Calculated properties

[PBEsol] HfS3, sheet: computed band-gap energy = 0.94 eV
[r²SCAN+D3(BJ)] WSeS (Cm): computed band-gap energy = 1.15 eV [experimental value: WSeS (P3m1): optical gap = 1.84 eV (film, 1 layer, photoluminescence band centre)]